First-principles data

compound	symmetry	case	theory	remark	result	lab value
lanthanum telluride (La<sub>2</sub>Te<sub>5</sub>)	P2<sub>1</sub>/m, monoclinic	-	r2SCAN+D3(BJ)	-	unit cell dimension a 4.459 angstrom; unit-cell edge length b 4.454 angstrom; lattice parameter c 22.70 angstrom	-
La<sub>6</sub>PS<sub>5</sub>	C2/m, monoclinic	-	r²SCAN	-	unit cell dimension a 7.252 angstrom; unit-cell edge length b 12.57 angstrom; lattice parameter c 7.241 angstrom; volumetric mass density 5.468 g/cc; average nearest-neighbor distance 2.943 angstrom; cell angle beta (conventional cell) 109.5 deg	-
SnSi7Ge8	Amm2	-	r²SCAN	-	unit cell dimension a 7.948 angstrom; unit-cell edge length b 7.943 angstrom; lattice parameter c 11.21 angstrom	-
chalcopyrite MgGeAs<sub>2</sub>	-	substitutional copper impurity at the germanium site, 1 of 10 replaced	r²SCAN	-	unit cell dimension a 5.940 angstrom; lattice parameter c 11.13 angstrom; ⟨d<sub>NN</sub>⟩ (dopant site, 4-fold coordination) 2.358 angstrom; volumetric strain based on volume per atom -0.476 %	-
AgNCO	Cmcm, orthorhombic	substitutional lithium impurity at the silver site, 1 of 8 replaced	r2SCAN+rVV10	-	unit cell dimension a 3.735 angstrom; unit-cell edge length b 10.50 angstrom; lattice parameter c 5.818 angstrom; ⟨d<sub>NN</sub>⟩ (dopant site, 2-fold coordination) 2.071 angstrom; volumetric strain based on volume per atom -0.376 %	-
Mg-Zn-In compound Mg<sub>5</sub>Zn<sub>2</sub>In	Fmmm, orthorhombic	substitutional gold impurity at the indium site, 1 of 4 replaced	r²SCAN	doubtful: the k-mesh, or the interpolation on it, may be too coarse	unit cell dimension a 9.907 angstrom; unit-cell edge length b 10.10 angstrom	-
La-Rh-Ga compound La<sub>2</sub>Rh<sub>2</sub>Ga	Cmce, orthorhombic	-	r²SCAN	-	unit cell dimension a 5.981 angstrom; unit-cell edge length b 10.20 angstrom; lattice parameter c 7.221 angstrom; volumetric mass density 8.342 g/cc; average nearest-neighbor distance 2.710 angstrom; avg. distance from Ga to its 4 NNs 2.553 angstrom	a = 5.925, b = 9.84, c = 7.502 Å (single crystal, 295 K, single-crystal X-ray diffraction, on the paper's own axes)
tetragonal AgGaS<sub>2</sub>	-	substitutional manganese impurity at the silver site, 1 of 8 replaced	r²SCAN	-	unit cell dimension a 5.716 angstrom; lattice parameter c 10.54 angstrom; ⟨d<sub>NN</sub>⟩ (dopant site, 4-fold coordination) 2.440 angstrom; volumetric strain based on volume per atom 0.135 %	-
tungsten nitride (WN<sub>2</sub>)	Fd-3m, cubic	substitutional phosphorus impurity at the nitrogen site, 1 of 16 replaced	r²SCAN	-	unit cell dimension a 8.617 angstrom; ⟨d<sub>NN</sub>⟩ (dopant site, 2-fold coordination) 2.234 angstrom; volumetric strain based on volume per atom 3.955 %	-
La-Ag-Zn-Al compound La<sub>4</sub>AgZn<sub>2</sub>Al	R-3m, rhombohedral	substitutional silicon impurity at the aluminum site, 1 of 4 replaced	r²SCAN	-	unit cell dimension a 5.338 angstrom; lattice parameter c 26.25 angstrom; ⟨d<sub>NN</sub>⟩ (dopant site, 8-fold coordination) 3.173 angstrom; volumetric strain based on volume per atom -0.540 %	-
Rb<sub>2</sub>Cu<sub>2</sub>STe	Amm2, orthorhombic	-	HSE06	-	unit cell dimension a 5.202 angstrom; unit-cell edge length b 5.313 angstrom; lattice parameter c 15.41 angstrom	-
EuRhAl4Si2	P4/mmm	-	GGA-PBEsol	-	unit cell dimension a 4.143 angstrom; lattice parameter c 8.200 angstrom	a = 4.176, c = 8.289 Å (single crystal, 295 K, single-crystal X-ray diffraction)
NaVO2F2	P21	Pb substituting for Na, 1 in 4	r²SCAN	-	unit cell dimension a 6.419 angstrom; unit-cell edge length b 3.544 angstrom; lattice parameter c 7.218 angstrom; ⟨d<sub>NN</sub>⟩ (dopant site, 6-fold coordination) 2.460 angstrom; volumetric strain based on volume per atom 3.393 %	-
Sc-Ir compound Sc<sub>2</sub>Ir	Fd-3m, cubic	substitutional tungsten impurity at the scandium site (6-fold site), 1 of 16 replaced	r²SCAN	-	unit cell dimension a 12.24 angstrom; ⟨d<sub>NN</sub>⟩ (dopant site, 6-fold coordination) 2.602 angstrom; volumetric strain based on volume per atom -0.850 %	-
W3Nb3Pt2	P-4m2	-	GGA-PBEsol	-	unit cell dimension a 4.006 angstrom; lattice parameter c 8.011 angstrom; volumetric mass density 15.77 g/cc; average nearest-neighbor distance 2.802 angstrom; avg. distance from Nb to its 12 NNs 2.841 angstrom	-
α-PbO2	Pbcn	Li substituting for Pb, 1 in 8	r²SCAN	-	unit cell dimension a 4.834 angstrom; unit-cell edge length b 6.077 angstrom; lattice parameter c 5.537 angstrom; ⟨d<sub>NN</sub>⟩ (dopant site, 6-fold coordination) 2.058 angstrom; volumetric strain based on volume per atom -1.092 %	-
RhSn2	I4/mcm	Zr substituting for Rh, 1 in 8	r²SCAN	-	unit cell dimension a 6.544 angstrom; lattice parameter c 5.710 angstrom; ⟨d<sub>NN</sub>⟩ (dopant site, 10-fold coordination) 2.926 angstrom; volumetric strain based on volume per atom 3.433 %	-
auricupride (AuCu<sub>3</sub>)	-	substitutional aluminum impurity at the copper site, 1 of 24 replaced	r²SCAN	-	unit cell dimension a 3.742 angstrom; ⟨d<sub>NN</sub>⟩ (dopant site, 12-fold coordination) 2.656 angstrom; volumetric strain based on volume per atom 0.451 %	-
Mg-Zr-Pt compound Mg<sub>3</sub>ZrPt<sub>2</sub>	Pmc2<sub>1</sub>, orthorhombic	-	r²SCAN	-	unit cell dimension a 4.195 angstrom; unit-cell edge length b 8.162 angstrom; lattice parameter c 6.539 angstrom	-
strontium bismuth oxide (Sr<sub>2</sub>Bi<sub>2</sub>O<sub>5</sub>)	Pnma, orthorhombic	-	r²SCAN	-	unit cell dimension a 14.39 angstrom; unit-cell edge length b 6.185 angstrom; lattice parameter c 7.670 angstrom	a = 14.307 Å (powder XRD, on the paper's own axes)
Gd-Ni-Al compound GdNiAl	P-62m, hexagonal	substitutional zirconium impurity at the gadolinium site, 1 of 9 replaced	GGA-PBEsol	-	unit cell dimension a 6.822 angstrom; lattice parameter c 3.905 angstrom; ⟨d<sub>NN</sub>⟩ (dopant site, 11-fold coordination) 2.924 angstrom; volumetric strain based on volume per atom -1.413 %	-
Y-Ni-Ga-Al compound YNi<sub>4</sub>Ga<sub>2</sub>Al	R-3m, rhombohedral	-	r²SCAN	-	unit cell dimension a 4.021 angstrom; lattice parameter c 24.35 angstrom; volumetric mass density 7.163 g/cc; average nearest-neighbor distance 2.431 angstrom; shortest interatomic distance 2.295 angstrom	-
Ca-Ga-Al compound Ca<sub>5</sub>Ga<sub>2</sub>Al	Fmmm, orthorhombic	substitutional zinc impurity at the gallium site, 1 of 8 replaced	r²SCAN	-	unit cell dimension a 11.32 angstrom; unit-cell edge length b 11.34 angstrom; lattice parameter c 14.88 angstrom; average nearest-neighbor distance at the doped site 2.462 angstrom; volumetric strain based on volume per atom -0.071 %	-
Ca2IrB	R3m	Al substituting for B, 1 in 13	r²SCAN	-	unit cell dimension a 3.708 angstrom; lattice parameter c 23.27 angstrom; ⟨d<sub>NN</sub>⟩ (dopant site, 3-fold coordination) 2.484 angstrom; volumetric strain based on volume per atom 2.175 %	-